Heusler ScPd2Sn (Fm-3m), Ti substituting for Sc, 1 in 8 by r2SCAN+SOC → density of states within about 0.4 eV of the Fermi level 0.454 states/eV per atom
Al₄As₃Sb (Cm, monoclinic), Al-site In (site 3 of 6), 1-in-24 replacement by HSE06 → computed widest gap near the Fermi level 1.709 eV, computed gap between filled and empty levels 1.709 eV
TiNi₇ (Fm3̄m, cubic), neutral Ti-site vacancy, 32-atom supercell by r2SCAN → density of states within about 0.4 eV of the Fermi level 1.013 states/eV per atom, spin polarisation near the Fermi level -63.01 %, net spin moment of the cell 14.7 μB, largest spin moment on one atom 0.908 μB
CoNiB₂ (Pmc2₁, orthorhombic) by r2SCAN+rVV10 → density of states within about 0.4 eV of the Fermi level 0.474 states/eV per atom, energy of mixing from CoB and NiB in the Pnma structure 14.44 meV/atom
GaBAs₂ (P3m1, trigonal) by HISS → computed widest gap near the Fermi level 1.024 eV, computed gap between filled and empty levels 1.024 eV
HfSn2Se6 (R-3), sheet, 2 layers by LDA → ionization potential 6.29 eV
K2RuBr6 (C2/m), (110) surface, 11.7 Å film by vdW-DF → work function 5.68 eV
RbZn₂BO₃Cl₂ (R32, rhombohedral) by HSE06 → formation energy -1.98 eV per atom
orthorhombic InS by AM05 → computed band gap 0.85 eV [experiment: band gap 1.9 eV (orthorhombic)]
UCu₅ (F4̄3m, cubic), neutral U-site vacancy, 24-atom supercell by PBEsol → mean outward shift of the defect site's first shell of neighbours -0.034 Å, largest shift of a host atom 0.045 Å
Zr13Re2Te12 (P1), close pair by PBEsol → density of states within about 0.4 eV of the Fermi level 0.589 states/eV per atom, interaction energy of the pair (negative for attraction) 1.157 eV
Na₃Bi (P3̄c1, trigonal), (101̄1) facet, slab thickness = 10.3 Å by PBEsol → computed smallest direct gap 0.178 eV [experiment: Na3Bi (P63/mmc): band gap 0.36 eV (film, 1 layer, 5 K, scanning tunnelling spectroscopy)]
MnGa₂SbO₈ (Cmmm, orthorhombic), Ga-site Zn, 1-in-4 replacement by PBEsol → density of states within about 0.4 eV of the Fermi level 0.325 states/eV per atom, spin polarisation near the Fermi level 60.44 %, net spin moment of the cell 3.046 μB, largest spin moment on one atom 1.726 μB
Ti2Ag (I4/mmm), Ca substituting for Ti, 1 in 18 by r2SCAN+SOC → density of states within about 0.4 eV of the Fermi level 0.663 states/eV per atom
YI₃, 2D sheet by HSE06 → computed widest gap near the Fermi level 2.893 eV, computed gap between filled and empty levels 2.893 eV
Gd₂ZnO₄ (C2/m, monoclinic), Zn-site Al, 1-in-4 replacement by HISS (remark: doubtful: the cell isn't fully relaxed) → computed widest gap near the Fermi level 2.451 eV, computed gap between filled and empty levels 1.613 eV, net spin moment of the cell 55 μB, largest spin moment on one atom 6.930 μB